Simulation summary

## Li5InS4 (P21/m)
HSE06 results
calculated minimum direct band gap: 3.53 eV

## Ga3AlN4 (Pm)
HSE06 results
calculated minimum direct band gap: 3.73 eV
calculated band gap with SOC: 3.73 eV
density ρ: 5.45 g/cc
energy relative to the most stable decomposition products: 4 meV/atom
experiment: Al0.25Ga0.75N (alloy, amorphous): optical gap 4.1 eV (film, from transmission cutoff near 300 nm, UV-visible transmission); Ga3AlN4 (alloy, P63mc): band gap 3.95 eV (film, 106 nm, 300 K, spectroscopic ellipsometry)

## Ruddlesden-Popper Ba2SnO4 (I4/mmm)
HSE06 results
calculated minimum direct band gap: 4.81 eV
calculated band gap with SOC: 4.45 eV
density ρ: 6.64 g/cc
energy relative to the most stable decomposition products: -31 meV/atom
experiment: Ba2SnO4 (I4/mmm): density 6.4 g/cm³ (nanostructure, experimental, nanocrystalline powder, hydrostatic in toluene)

## LaAsP4 (P21/m)
HSE06 results
calculated minimum direct band gap: 1.37 eV
density ρ: 4.08 g/cc
energy relative to the most stable decomposition products: 5 meV/atom